- ordered MnS₀.₅Te₀.₅ (Pm), +1.5% strain applied along the [100] axis: GGA-PBE largest local magnetic moment (spin contribution) 3.767 Bohr magnetons, elastic strain energy 0.758 meV per atom, applied uniaxial stress (σ > 0 for tension) 0.641 GPa
- ε-GaSe: LDA calculated VBM–CBM gap 0.55 eV; vs expt.: band gap = 1.99 eV (band-edge photoluminescence peak)
- TaGeSi (P3₂12): PET-OMat-S (machine-learned potential) formation enthalpy -0.32 eV per atom
- InAlAsSb (R3m), on the lattice of InGaAsSb: GGA-PBE avg. NN distance rNN 2.585 angstrom, average of the 4 shortest interatomic distances from the Al site 2.638 angstrom
- ZrSi (P63/mmc): r²SCAN (remark: doubtful: it includes the strain energy of another functional's geometry) ΔE (vs. Pnma phase) 635.3 meV per atom
- Al₂Ga₃InN₆ (Cm), -1% strain applied along the [010] axis: MACE-MPA-0 (machine-learned potential) V/N 11.9 Å³ per atom
- ZnAl2CGe (P3m1): WC density of states within about 0.2 eV of the Fermi energy 0.415 states/eV per atom
- MnNi (P4/mmm): LDA magnetization M 0.00 μB/atom
- alpha-NiS (P6₃/mmc): r²SCAN (remark: doubtful) Fermi velocity averaged over the Fermi surface 3.423 10⁵ m/s
- Ga₂NCl (P6̄m2): rev-vdW-DF2 V/N 20.4 Å³ per atom
- SnCuMg₆ (Amm2): GGA-PBE density of states within about 0.2 eV of the Fermi energy 0.403 states/eV per atom
- Te-I, (0001) in-plane biaxial strain of -2.4%: PBE+D4 calculated VBM–CBM gap 0.00 eV; vs expt.: unstrained Te (P3121): band gap = 0.32 eV (300 K, direct)
- TiN (Fm-3m), on the lattice of ZrN: GGA-PBEsol (remark: without LO-TO splitting) highest optical phonon frequency at Γ 268 cm⁻¹
- TiSeN2S (I-4m2), on the lattice of HfSeN2S: PBE+SOC calculated VBM–CBM gap 0.00 eV
- Hf2InC MAX phase (P63/mmc): SevenNet-l3i5 (machine-learned potential) V/N 17.9 Å³ per atom
- 4H-ZnS, strained +3% in shear between [112̄0] and [11̄00]: GGA-PBEsol (remark: without LO-TO splitting) highest optical phonon frequency at Γ 338 cm⁻¹; vs expt.: unstrained ZnS (F-43m): highest zone-centre phonon = 277 cm⁻¹ (Raman scattering at room temperature)